Simulation summary

[DFT-r2SCAN] Rb3NbSeTe3 in R3m: volume = 42.2 Å³ per atom
[DFT-r2SCAN] ordered Zr5Mo0.5W0.5 in P-1: formation energy = 0.05 eV per atom
[DFT-PBEsol] Os2Fe4GaSn in Amm2, -1.2% biaxial strain in the (010) plane: net magnetic moment = 1.18 μB per atom
[DFT-HSE06] WRh2Al in P4/mmm, ε_biax = +2% in the (100) plane, all other strains zero: density of states within about 0.2 eV of the Fermi level = 0.212 states/eV per atom, mean Fermi velocity = 8.408 10⁵ m/s, energy relative to the unstrained cell = 21.36 meV/atom, mean in-plane stress, positive in tension = 11.96 GPa
[BLYP] inverse perovskite Ti3AlN, +2.4% strain applied along the [001] axis: volume = 14.5 Å³ per atom
[DFT (LDA)] Ag2HgSiSeTe3 in P1 (remark: doubtful: it includes the strain energy of another functional's geometry): energy relative to the Cm order with 67% unlike pairs = 68.30 meV/atom
[rVV10] TaMnSe5 in P21/m, spins alternating (010) planes: density of states within about 0.4 eV of the Fermi level = 0.370 states/eV per atom, largest spin moment on one atom = 3.227 μB, energy relative to the ferromagnetic start = -26.06 meV per Mn atom
[DFT (LDA)] Co5Ni2Si2Ge2 in P3m1: volume = 11.1 Å³ per atom
[DD-r²SCANH] Na2Ba2UO2S4 in P-1: calculated band gap = 3.29 eV
[HISS] ordered TaW0.2Mo0.8 in P4/mmm: calculated band gap = 0.00 eV
[PBEsol+U+SOC] PrVO3 in Pm-3m: density of states within about 0.2 eV of the Fermi level = 0.549 states/eV per atom, largest spin moment on one atom = 0.461 μB, largest orbital moment on one atom, in size = 0.569 μB [experiment: PrVO3 (P21/c): ordered moment 1.62 μB (single crystal, for Pr, 10 K, single-crystal neutron diffraction)]
[DFT-PBEsol] MgCu5S5Se in P3m1, ε_biax = +1.5% in the (0001) plane: calculated band gap = 0.00 eV
[DFT-r2SCAN] VCo3 in Pm-3m, ε_biax = +2% in the (111) plane: volume = 10.8 Å³ per atom [experiment: unstrained VCo3 (P6/mmm): volume 11.21 Å³/atom (diffraction)]
[DFT-PBEsol] Pt4NiCu5 in P4/mmm, ε_biax = +1% in the (001) plane: volume = 12.8 Å³ per atom
[DFT-HSE06] Hf3Pd in Pm-3n: density of states within about 0.2 eV of the Fermi level = 0.756 states/eV per atom
[DFT-PBEsol] Sn3Zn4S3Se4 in R3m: formation energy = -0.42 eV per atom